[mBJ] jacobsite (manganese ferrite), using the r2SCAN+U-optimized structure: computed electronic band gap = 0.8 eV [lab value: MnFe2O4 (Fd-3m): band gap 1.5 eV (nanostructure, 6 nm, diffuse reflectance)]
[BLYP] antifluorite rubidium sulfide in Fm-3m, #225: computed electronic band gap = 1.8 eV
[r²SCAN0] silver iodate in Pca21, #29, lattice parameters and atomic positions from r2SCAN+rVV10: computed electronic band gap = 4.9 eV [lab value: band gap 3.4 eV (approximate value)]
[HISS] yttrium gallium garnet in Ia-3d, #230, r²SCAN-relaxed geometry: computed electronic band gap = 6.4 eV [lab value: optical gap 5.93 eV (8 K, host exciton peak)]